[PBE] PbSiGe2 [P-4m2]: arithmetic mean of the Voigt and Reuss shear moduli = 29.72 GPa, Hill-averaged Young's modulus = 74.27 GPa, elastic tensor component C11 = 92.10 GPa, elastic tensor component C12 = 24.24 GPa, elastic tensor component C13 = 33.58 GPa, elastic tensor component C33 = 78.21 GPa
[Stillinger-Weber (force field)] HgZnTe2 [P63mc]: arithmetic mean of the Voigt and Reuss shear moduli = 17.08 GPa, Hill-averaged Young's modulus = 45.81 GPa, elastic tensor component C11 = 77.63 GPa, elastic tensor component C12 = 38.72 GPa, elastic tensor component C13 = 32.90 GPa, elastic tensor component C33 = 69.34 GPa
[MACE-MPA-0 (machine-learned potential)] rock-salt HgTe [Fm-3m]: arithmetic mean of the Voigt and Reuss shear moduli = 13.94 GPa, Hill-averaged Young's modulus = 37.90 GPa, energy difference ΔE with respect to the wurtzite phase = 142.6 meV/atom, Voigt-Reuss-Hill Poisson ratio ν_VRH = 0.360, longitudinal wave speed cL in a polycrystal = 2.623 km/s, transverse elastic wave velocity in the polycrystal = 1.228 km/s [experiment: HgTe (F-43m): shear modulus 14.7 GPa, Young's modulus 39.4 GPa (290 K, Hill average from single-crystal stiffnesses), Poisson's ratio 0.344 (isotropic average of measured elastic constants), longitudinal speed of sound 2.76 km/s (298 K)]
[PET-OMat-S (machine-learned potential)] Y2InN3 [P-3m1]: arithmetic mean of the Voigt and Reuss shear moduli = 97.42 GPa, Hill-averaged Young's modulus = 240.6 GPa, elastic tensor component C11 = 294.7 GPa, elastic tensor component C12 = 86.58 GPa, elastic tensor component C13 = 75.65 GPa, elastic tensor component C33 = 296.1 GPa
[MACE-MPA-0 (machine-learned potential)] InScZnO4 [R3m]: arithmetic mean of the Voigt and Reuss shear moduli = 50.08 GPa, Hill-averaged Young's modulus = 133.7 GPa, elastic tensor component C11 = 218.7 GPa, elastic tensor component C12 = 130.9 GPa, elastic tensor component C13 = 79.53 GPa, elastic tensor component C33 = 204.6 GPa
[PET-MAD-S 1.6 (machine-learned potential)] Sn2C5Si [P3m1]: arithmetic mean of the Voigt and Reuss shear moduli = 23.73 GPa, Hill-averaged Young's modulus = 67.72 GPa, elastic tensor component C11 = 167.2 GPa, elastic tensor component C12 = 154.6 GPa, elastic tensor component C13 = 102.3 GPa, elastic tensor component C33 = 376.9 GPa
[PET-OMat-S (machine-learned potential)] RbTi2PCl6 [P4/mmm]: arithmetic mean of the Voigt and Reuss shear moduli = 17.79 GPa, Hill-averaged Young's modulus = 45.81 GPa, elastic tensor component C11 = 65.15 GPa, elastic tensor component C12 = 21.31 GPa, elastic tensor component C13 = 21.61 GPa, elastic tensor component C33 = 64.28 GPa
[MACE-MPA-0 (machine-learned potential)] SrZrPd4Al4 [P4mm]: arithmetic mean of the Voigt and Reuss shear moduli = 22.52 GPa, Hill-averaged Young's modulus = 62.46 GPa, elastic tensor component C11 = 119.1 GPa, elastic tensor component C12 = 65.44 GPa, elastic tensor component C13 = 86.74 GPa, elastic tensor component C33 = 118.0 GPa